[HSE06@PBE] Ruddlesden-Popper Sr2ZrO4, under 8 GPa pressure: calculated band gap = 5.2 eV
[DFT-LDA] 2H-MoTe2: calculated band gap = 0.7 eV; vs experiment: band gap 1.0 eV (2H)
[HSE06 hybrid DFT] Ga4PAs3 (P3m1): calculated band gap = 1.3 eV; vs experiment: Ga4PAs3 (alloy, F-43m): band gap 1.72 eV (film, photoluminescence)
[GW (G0W0@PBE)] MgZnSSe (P3m1, No. 156), under biaxial strain of +3% in the (0001) plane: calculated band gap = 2.7 eV